Simulation summary

We ran PBE on rhombohedral YOF [#166] (+2.4% biaxial (0001) strain at constant perpendicular cell length) and found that its hole mass (harmonic mean over directions) is 2.598 m_e. When γ′-Ni<sub>3</sub>Ga is calculated with rSCAN, the density of states within about 0.2 eV of the Fermi level is 0.596 states/eV per atom, the mean Fermi velocity is 2.980 10⁵ m/s, the spin polarisation near the Fermi level is -61.91 % and the largest spin moment on one atom is 0.391 μB. When wurtzite BN (+2% biaxial (10-10) strain at constant perpendicular cell length) is calculated with GW (G0W0@PBE), the computed smallest direct gap is 9.954 eV. Experiment gives BN (hexagonal (h-BN), P63/mmc) a smallest direct gap of 6.4 eV (film, 300 K, photocurrent spectroscopy). We ran PBE0 on In4AlP5 [R3m] and found that its computed band gap is 2.43 eV. In experiments on Al0.2In0.8P (P63mc), the band gap is 1.8 eV (nanostructure, 300 K, broad cathodoluminescence peak assigned to the shell).